Calculated properties

1. HfN (10-10) surface (P63/mmc), 10.9-Å-thick slab: vdW-DF2 work function 3.42 eV; vs experimental value: HfN (Fm-3m): work function = 3.7 eV
2. NbSiC2 (10-10) surface (P63mc), 5.5-Å-thick slab: LDA work function 4.18 eV
3. L12 PdCu3 (Pm-3m), (111) surface, 6.4 Å film: PW91 work function 4.89 eV
4. PdAu2 (001) surface (I4/mmm), 12.1-Å-thick slab: WC work function 5.17 eV
5. TaNbAsP (010) surface (Imm2), 5.1-Å-thick slab: PBEsol work function 4.50 eV
6. HfTe2, neutral Te vacancy in a sheet, 36-atom cell: PBEsol work function 4.65 eV
7. TiNbCN (11-20) surface (R3m), 9.2-Å-thick slab: PBE work function 3.58 eV
8. GaAl5As6 (100) surface (C2/m), 13.4-Å-thick slab: LDA work function 4.86 eV
9. Fe5CoNi4 (110) surface (P2/m), 6.4-Å-thick slab: PBEsol work function 4.62 eV
10. PtNiAl3 (11-20) surface (P3m1), 6.2-Å-thick slab: r2SCAN+rVV10 work function 4.78 eV
11. PtSe2, Sb substituting for Se in a sheet, 12.5% Sb: r2SCAN (remark: doubtful) work function 5.79 eV
12. CoNiSi2 (100) surface (P21), 8.8-Å-thick slab: PBE work function 4.96 eV
13. HfTaC2 (110) surface (P4/mmm), 9.0-Å-thick slab: LDA work function 3.67 eV
14. AgCu6 (001) surface (C2/m), 11.5-Å-thick slab: r2SCAN work function 4.23 eV
15. TaSi2, (0001) film, about 9 Å thick, with Al for the outermost Si: LDA work function 4.12 eV
16. TaNbN2 (100) surface (Imm2), 7.4-Å-thick slab: WC work function 3.90 eV
17. InAlN2 (11-20) surface (R-3m), 6.2-Å-thick slab: PBEsol work function 4.68 eV
18. rhombohedral graphite (C) (R-3m), sheet, 3 layers: r2SCAN+rVV10 (remark: doubtful) work function 4.33 eV; vs experimental value: C (graphene, P63/mmc): work function = 4.6 eV (monolayer)
19. MnBi2Te4, neutral Bi-on-Mn antisite in a sheet, 28-atom cell: PBEsol work function 4.02 eV
20. Co4HfZrSi4 (010) surface (C2/m), 5.6-Å-thick slab: PW91 work function 4.51 eV
21. TaSnSe4 (P2/m), atomically thin sheet, layer count 1: PBE+D3(BJ) work function 5.31 eV
22. InGa2Sb3Te9, atomically thin sheet: PBEsol (remark: doubtful) work function 4.67 eV
23. WMo (001) surface (Imma), 8.9-Å-thick slab: PBE work function 4.67 eV
24. TiMoN (100) surface (Imma), 8.3-Å-thick slab: PBEsol work function 3.63 eV
25. CoNiSi4 (101) surface (P4/mmm), 9.2-Å-thick slab: revPBE work function 4.95 eV
26. Pt2GeSi (Pmn21), (100) surface, 3.7 Å film: PBEsol work function 4.90 eV
27. NiAs-type PtBi (10-10) surface, 15.1-Å-thick slab: PBEsol work function 4.15 eV
28. Co2GeSi (100) surface (P21), 17.9-Å-thick slab: PBE work function 4.49 eV
29. CSi7 (010) surface (Cm), 9.1-Å-thick slab: r2SCAN work function 5.00 eV
30. ZrWC2, film, in (11-20) orientation,, ~9 Å thick, indexed on the ordered crystal's axes, outermost W replaced by Ti: r2SCAN work function 3.12 eV
31. ScPdZnAl (F-43m), (110) surface, 4.5 Å film: LDA work function 3.66 eV
32. SnSiTe, Ge atom occupying a Si lattice site (Ge(Si)) in a sheet, dopant: Ge, 25%: PW91 work function 4.95 eV